Computed values

PbCa3S [Pm-3m, #221], at 1 GPa by rSCAN (remark: doubtful: differences from other cells or methods may come from unequal k-meshes, smearings or other settings) → compression modulus 44 GPa
GeSnO4 [F-43m, #216] by r2SCAN meta-GGA → compression modulus 103 GPa
SnP [I4mm, #107] by PET-MAD-S 1.6 (machine-learned potential) → compression modulus 65 GPa
LuRu3Si2 [P6/mmm] by PET-MAD-S 1.6 (machine-learned potential) → compression modulus 198 GPa
ZrGeO4 [Cmmm, #65] by DFT (PBEsol) → compression modulus 223 GPa; vs observed: ZrGeO4 (I41/a): bulk modulus 238 GPa
Al2AsSb [P-4m2, #115] by DFT-LDA → compression modulus 64 GPa
Al4CoNiIr2 [Cmmm, #65] by SevenNet-0 (machine-learned potential) → compression modulus 211 GPa
MnRbSb [P4/nmm, #129], on the lattice of CsMnSb by r2SCAN meta-GGA → compression modulus 11 GPa
Al8P5As3 [Pm, #6] by SevenNet-l3i5 (machine-learned potential) → compression modulus 79 GPa
Zn2Ta [Fd-3m, #227] by DFT (PBEsol) → compression modulus 179 GPa
fluorite-type SnO2 by DFT (PBE) → compression modulus 186 GPa; vs observed: SnO2 (cassiterite, P42/mnm): bulk modulus 218 GPa (isothermal)
rock salt TlBr [Fm-3m, #225] by rSCAN → compression modulus 20 GPa; vs observed: TlBr (Pm-3m): bulk modulus 22.5 GPa (single crystal, 293 K, from single-crystal elastic constants)
SrPbSn2O6 [P4/mmm] by SevenNet-0 (machine-learned potential) → compression modulus 144 GPa
As [Pm-3m] by DFT (PBEsol) → compression modulus 88 GPa; vs observed: As (R-3m): bulk modulus 41.2 GPa (single crystal, single-crystal X-ray diffraction in helium at room temperature)
Ga5InAs6 [P3m1] by PET-OMat-S (machine-learned potential) → compression modulus 56 GPa
GaSc3H12 [R-3m, #166] by r2SCAN meta-GGA → compression modulus 28 GPa